Computed values

At the LDA level, ZnCdTe$_{2}$ (11-20) (space group P3m1) (6.6 Å thick film) (remark: doubtful: it includes the strain energy of another functional's geometry) shows a surface energy per unit area of 0.36 J m-2.
At the PBE level, the (0001) surface of Co3Ir (space group P63/mmc) (4.1 Å film) shows a total magnetic moment per atom of 1.54 μ_B/atom.
At the rev-vdW-DF2 level, the (100) surface of GeSiO4 (space group Pmn21) (8.4 Å film) shows an electron affinity (EA) of 5.96 eV.
At the PBEsol level, Al substituting for Si (site 1 of 8) in GeSi4 (space group Cm) (1 in 24) (remark: doubtful: it includes the strain energy of another functional's geometry) shows a ΔE$_{sub}$ of 0.76 eV.
According to LDA, AuPd (100) (space group P4/nmm) (4.3 Å thick film) (remark: doubtful: it includes the strain energy of another functional's geometry) has a surface energy per unit area of 2.00 J m-2.
According to PBEsol, Ta$_{2}$ZrC$_{3}$ (11-20) (space group P-3m1) (9.6 Å thick film) has a calculated band gap of 0.00 eV.
At the PBE0 level, dipotassium disulfide (space group P-62m) shows a calculated largest spacing between adjacent energy levels near the Fermi level of 3.334 eV and a calculated E$_{LUMO}$ − E$_{HOMO}$ of 3.334 eV.
At the PBE level, NbTa$_{2}$Si$_{6}$ (space group C222) shows a density of states N(E) averaged over approximately E$_{F}$ ± 0.2 eV of 0.371 states/eV per atom.
According to PBE+D3(BJ), Li3PSe4 (space group I-42m) (remark: doubtful: it includes the strain energy of another functional's geometry) has a formation enthalpy of -0.75 eV per atom.
At the HSE06+D3(BJ) level, Ga$_{3}$InS$_{4}$ (space group P3m1) shows a calculated largest spacing between adjacent energy levels near the Fermi level of 2.173 eV and a calculated E$_{LUMO}$ − E$_{HOMO}$ of 2.173 eV.
According to PBE0@PBE, a sheet of InTe (space group R3m) (1 layer) has a calculated lowest direct bandgap of 2.908 eV. Experiment gives InTe (P63/mmc) a band gap of 1.8 eV (film, 2 layers, scanning tunnelling spectroscopy).
According to PBEsol+D3(BJ), a free-standing 2D crystal of InSbTe$_{3}$ (space group R3m) (3-layer slab) (remark: doubtful) has an electron work function of 4.60 eV.
At the r²SCAN level, the (010) surface of IrPtSi2 (space group P21/m) (8.9 Å film) (remark: doubtful: it includes the strain energy of another functional's geometry) shows a surface energy per unit area of 2.05 J m-2.
At the PBE level, half-Heusler RuNbSb (110) (8.7 Å thick film) shows a surface energy per unit area of 1.78 J m-2.
At the PBEsol level, CaAl2Si2-type Cd$_{2}$BaAs$_{2}$ (10-11) (space group P-3m1) (10.4 Å thick film) shows a surface energy per unit area of 0.72 J m-2.
At the HSE06+D3(BJ) level, the (110) surface of CdO (space group F-43m) (9.0 Å film) shows a calculated lowest direct bandgap of 1.603 eV. Experimentally, bulk CdO (Fm-3m) has a smallest direct gap of 2.28 eV (100 K, thermoreflectance).